First-principles data

Within PET-OMat-S (machine-learned potential), NbTi3C2N2 (space group R3m) is found to have a volume of 10.3 Å³/atom.
ScCuBe2Te4 (space group C2) was studied in r²SCAN, where its volume equals 26.5 Å³/atom.
NdScAs (space group I4/mmm) was studied in SevenNet-l3i5 (machine-learned potential), where its bulk modulus equals 69 GPa.
Within vdW-DF-cx, K2NiF4-type SnSr2O4 (space group I4/mmm) (external pressure of 3 GPa) is found to have a theoretical smallest direct gap of 3.327 eV. In experiments on SnSr2O4 (Cmce) at ambient pressure, the optical gap is 4.6 eV (roughly, at an unstated temperature, by optical absorption).